Computed values

In experiments on unstrained NaRhO2 (R-3m), the band gap is 1.8 eV (298 K, UV-vis diffuse reflectance). HSE06@PBE predicts that O3-NaRhO<sub>2</sub> (-3% biaxial strain in the (0001) plane) has a calculated largest eigenvalue gap in the neighborhood of the Fermi level of 3.268 eV and a calculated gap between the highest occupied and lowest unoccupied levels of 3.268 eV.
Experimentally, InP0.6As0.4 (alloy, F-43m) has a band gap of 0.93 eV (film, 4 K, photoluminescence). DFT-r2SCAN predicts that ordered InP<sub>0.6</sub>As<sub>0.4</sub> in Cm has a calculated largest eigenvalue gap in the neighborhood of the Fermi level of 0.609 eV and a calculated gap between the highest occupied and lowest unoccupied levels of 0.609 eV.